Computed values

1. Ti12BCSi4 [P-62m, #189], +1.6% biaxial strain in the (0001) plane: PBE lattice constant a 6.866 Å, lattice parameter c 6.499 Å, D_calc 4.440 g/cc, mean nearest-neighbor separation 2.488 Å, minimum first-shell coordination distance d_min of Si 2.651 Å, distance from Si to its farthest first-shell neighbor 2.681 Å
2. Ba2ZrTiO6 [P4/mmm], at 12 GPa: PBEsol lattice constant a 4.021 Å, lattice parameter c 7.976 Å, D_calc 6.564 g/cc, mean nearest-neighbor separation 2.133 Å, minimum first-shell coordination distance d_min of Ba 2.781 Å, distance from Ba to its farthest first-shell neighbor 2.884 Å
3. InSbTe3 [Immm, #71]: PBE lattice constant a 4.418 Å, lattice parameter b 6.272 Å, lattice parameter c 23.04 Å, D_calc 6.443 g/cc, mean nearest-neighbor separation 3.085 Å, minimum first-shell coordination distance d_min of Te 3.018 Å
4. Sc3Al2N5 [Immm, #71], -0.5% biaxial strain in the (001) plane: PBEsol lattice constant a 3.030 Å, lattice parameter b 4.365 Å, lattice parameter c 15.26 Å, D_calc 4.260 g/cc, mean nearest-neighbor separation 2.117 Å, minimum first-shell coordination distance d_min of N 2.077 Å
5. ScAu2FeO4 [C2/m, #12], +1% biaxial strain in the (001) plane: r²SCAN lattice constant a 5.537 Å, lattice parameter b 3.174 Å, lattice parameter c 12.14 Å, D_calc 8.693 g/cc, mean nearest-neighbor separation 2.054 Å, minimum first-shell coordination distance d_min of Fe 2.069 Å
6. WSSe [P-3m1], +0.75% uniaxial strain along [11-20]: PBE+D3(BJ) lattice constant a 3.219 Å, lattice parameter c 12.46 Å, D_calc 8.723 g/cc, mean nearest-neighbor separation 2.450 Å, minimum first-shell coordination distance d_min of S 2.411 Å, distance from S to its farthest first-shell neighbor 2.417 Å
7. PbSi7C4Ge4 [P3m1, #156], at 5 GPa: PBEsol lattice constant a 3.003 Å, lattice parameter c 29.82 Å, D_calc 5.292 g/cc, mean nearest-neighbor separation 2.091 Å, minimum first-shell coordination distance d_min of Pb 3.003 Å, distance from Pb to its farthest first-shell neighbor 3.223 Å
8. HfZrTiN3 [P3m1, #156], -2% uniaxial strain along [0001]: PBEsol lattice constant a 3.157 Å, lattice parameter c 7.483 Å, D_calc 9.246 g/cc, mean nearest-neighbor separation 2.187 Å, minimum first-shell coordination distance d_min of Zr 2.235 Å, distance from Zr to its farthest first-shell neighbor 2.275 Å
9. K3Ni2Nb3O12 [P31m]: PBE+U lattice constant a 9.615 Å, lattice parameter c 4.048 Å
10. Hf3NbS8 [P2/m, #10]: r2SCAN+D3(BJ) lattice constant a 6.170 Å, lattice parameter b 3.549 Å, lattice parameter c 11.72 Å, D_calc 5.724 g/cc, mean nearest-neighbor separation 2.511 Å, conventional unit cell angle β 90.17 degrees
11. cubic Na3SbS4, at 1 GPa: r²SCAN lattice constant a 7.071 Å, D_calc 2.996 g/cc, mean nearest-neighbor separation 2.553 Å, minimum first-shell coordination distance d_min of S 2.343 Å, distance from S to its farthest first-shell neighbor 2.343 Å, relative volume change -3.852 % [lab value: Na3SbS4 (I-43m) at ambient pressure: a = 7.191 Å (powder XRD)]
12. LaIr3 [R-3m, #166], at 8 GPa: r²SCAN lattice constant a 5.324 Å, lattice parameter c 26.30 Å, D_calc 16.57 g/cc, mean nearest-neighbor separation 2.728 Å, minimum first-shell coordination distance d_min of La 3.074 Å, distance from La to its farthest first-shell neighbor 3.682 Å [lab value: LaIr3 (rhombohedral PuNi3 type, R-3m) at ambient pressure: a = 5.32, c = 26.34 Å (hexagonal setting, diffraction)]
13. NbWCN [Pmm2]: PBE lattice constant a 2.863 Å, lattice parameter b 2.947 Å, lattice parameter c 5.119 Å, D_calc 11.64 g/cc, mean nearest-neighbor separation 2.198 Å, minimum first-shell coordination distance d_min of Nb 2.247 Å
14. Sn7Si [P3m1, #156], -1.5% biaxial strain in the (0001) plane: r²SCAN lattice constant a 4.472 Å, lattice parameter c 15.00 Å, D_calc 5.489 g/cc, mean nearest-neighbor separation 2.733 Å, minimum first-shell coordination distance d_min of Si 2.624 Å, distance from Si to its farthest first-shell neighbor 2.694 Å
15. PtNiGeSi [Pm, #6]: PBEsol lattice constant a 5.449 Å, lattice parameter b 3.490 Å, lattice parameter c 5.867 Å, D_calc 10.55 g/cc, mean nearest-neighbor separation 2.353 Å, conventional unit cell angle β 90.44 degrees
16. Sr3HfTiO7 [I4mm, #107], -1.2% biaxial strain in the (001) plane: r²SCAN lattice constant a 3.970 Å, lattice parameter c 20.73 Å, D_calc 6.113 g/cc, mean nearest-neighbor separation 2.129 Å, minimum first-shell coordination distance d_min of Sr 2.453 Å, distance from Sr to its farthest first-shell neighbor 2.888 Å
17. W3MoSe4Te4 [P3m1, #156], -2% biaxial strain in the (0001) plane: rev-vdW-DF2 lattice constant a 3.350 Å, lattice parameter c 27.57 Å, D_calc 9.132 g/cc, mean nearest-neighbor separation 2.613 Å, minimum first-shell coordination distance d_min of Se 2.534 Å, distance from Se to its farthest first-shell neighbor 2.549 Å
18. Rb3Ca2Cl7 [I4/mmm, #139]: PBEsol lattice constant a 5.311 Å, lattice parameter c 26.79 Å, D_calc 2.570 g/cc, mean nearest-neighbor separation 2.832 Å
19. NaLiTi2O4 [C2/m, #12], +1% biaxial strain in the (001) plane: PBEsol lattice constant a 10.71 Å, lattice parameter b 2.950 Å, lattice parameter c 5.052 Å, D_calc 3.994 g/cc, mean nearest-neighbor separation 2.084 Å, minimum first-shell coordination distance d_min of O 2.029 Å
20. Ba2LuCr3O8 [P4/mmm]: PBE+U lattice constant a 3.945 Å, lattice parameter c 11.72 Å
21. defect chalcopyrite CdAl2S4 [I-4]: r²SCAN lattice constant a 5.595 Å, lattice parameter c 10.15 Å, D_calc 3.080 g/cc, mean nearest-neighbor separation 2.297 Å, minimum first-shell coordination distance d_min of Al 2.254 Å, distance from Al to its farthest first-shell neighbor 2.260 Å [lab value: a = 5.564, c = 10.32 Å (defect chalcopyrite, 298 K), density 3.062 g/cm³ (tetragonal, calculated from X-ray lattice parameters)]
22. MnTe [P63/mmc]: PBEsol lattice constant a 3.987 Å, lattice parameter c 6.242 Å, D_calc 7.055 g/cc, mean nearest-neighbor separation 2.781 Å [lab value: a = 4.143 Å (α, NiAs type, 293 K), density 6.08 g/cm³ (α, NiAs type, 293 K, X-ray unit cell volume)]
23. In2GaPAs2 [Imm2, #44]: PBEsol lattice constant a 4.134 Å, lattice parameter b 4.152 Å, lattice parameter c 17.72 Å, D_calc 5.244 g/cc, mean nearest-neighbor separation 2.514 Å
24. Ga2AlP3 [P3m1, #156]: PBE lattice constant a 3.893 Å, lattice parameter c 9.533 Å, D_calc 3.442 g/cc, mean nearest-neighbor separation 2.382 Å, minimum first-shell coordination distance d_min of Ga 2.382 Å, distance from Ga to its farthest first-shell neighbor 2.390 Å